| formula | symmetry | system | functional | remark | result | observed |
|---|---|---|---|---|---|---|
| Zr3Al | Pm-3n | (310) surface | DFT (r2SCAN) | - | surface energy σ 1.78 J/m^2 | - |
| AlLiO2 | C2/c, No. 15 | - | hybrid DFT (HSE06) | - | volume per atom 7.8 Å^3/atom | AlLiO2 (P41212): volume 10.52 Å³/atom (diffraction) |
| HfHg2Se2 | P-3m1, No. 164 | - | r2SCAN+rVV10 | - | bulk modulus 25 GPa | - |
| FeGe | Immm, No. 71 | single arsenic impurity atom | DFT (r2SCAN) | - | enthalpy of solution of As -0.37 eV; As solution enthalpy at saturation -0.22 eV; As-induced volume change per dopant atom 0.4 Å^3; change in heat of solution ΔH_sol on going from the elemental reference to saturation 0.15 eV | - |
| CuGe12Si16P3(100) | P1, No. 1 | - | DFT (r2SCAN) | may be polar | surface energy σ 1.23 J/m^2 | - |
| AlIn3Cs4Te8(110) | Cc, No. 9 | - | r2SCAN+rVV10 | - | surface energy σ 0.32 J/m^2 | - |
| In2Ca9O12 | Cmcm, No. 63 | - | DFT (r2SCAN) | - | heat of formation -2.90 eV atom⁻¹ | - |
| In23CuSb8S48(101) | Pm, No. 6 | - | DFT (r2SCAN) | - | surface energy σ 0.17 J/m^2 | - |
| AlGa3Co8Ta4 | Pm-3m, No. 221 | - | DFT (r2SCAN) | - | volume per atom 12.9 Å^3/atom | - |
| In3Pd4Ge | R3, No. 146 | slab: large | DFT (r2SCAN) | - | C adsorption energy (r2SCAN) 3.85 eV; ΔE_CH3* (r2SCAN) 0.79 eV; r2SCAN adsorption energy of C relative to that of CH3 3.06 eV | - |
| ZnRh4MgTe2 | P4mm, No. 99 | - | DFT (r2SCAN) | - | bulk modulus 37 GPa | - |
| NaSr4YB4O12 | P2/m, No. 10 | - | an estimate of Ce³⁺'s light (r2SCAN+U ΔSCF and a learned potential's force constants) | - | estimated Ce³⁺ Stokes shift 0.51 eV; predicted full width at half maximum of each of the two Ce³⁺ emission sub-bands at 300 K 311 meV | - |